{"formula": "orthorhombic C1 N4 Si2", "sg": "Aea2, No. 41", "xc": "HSE06@PBE", "calculated minimum direct band gap [eV]": 5.802}
{"formula": "chalcopyrite MgSiAs2", "sg": "I-42d", "case": "(110) surface, 12.6 Å film", "xc": "PBE+D3", "calculated minimum direct band gap [eV]": 0.987, "experiment": "bulk MgSiAs2 (I-42d): band gap 1.83 eV"}
{"formula": "InGa2SbAs2", "sg": "P3m1", "case": "(11-20) surface, 8.6 Å film", "xc": "HSE06", "calculated minimum direct band gap [eV]": 1.520}
{"formula": "rhombohedral Li2 Nb1 O6 Ta1", "sg": "R-3, No. 148", "case": "(11-20) face, 5.2 Å film", "xc": "HSE06@PBE", "remark": "doubtful: the cells may differ in a second way, such as a distortion that only some of them made, so their differences needn't come from the stated change", "calculated minimum direct band gap [eV]": 5.606}